Compound  Symmetry  Case  Theory  Atomic volume [Å3/atom]  measured
Ba3SiO5  I4/mcm, no. 140  -  r2SCAN+D3(BJ)  16.5  volume 16.62 Å³/atom (diffraction)
SrCaYAgSe4  P2/m  -1.6% biaxial strain in the (001) plane  PBEsol  24.9  -
K3RbAg2Sb2  Pm, no. 6  -  MACE-MPA-0 (machine-learned potential)  35.8  -
fct FePt  -  -  r²SCAN  13.9  volume 13.70 Å³/atom (diffraction)
Li6BiSb  P4/mmm, no. 123  -  PET-OMAD-S (machine-learned potential)  17.7  -
Al2PSb  R3m, no. 160  biaxially strained by +1.2% in the (0001) plane  LDA  24.4  -
Zr2AlIn  Pmmm, no. 47  -  r²SCAN  20.6  -
chalcopyrite ZnGeAs2  I-42d, no. 122  biaxially strained by +2.4% in the (110) plane  LC-ωPBE  22.2  unstrained ZnGeAs2 (I-42d): volume 22.40 Å³/atom (diffraction)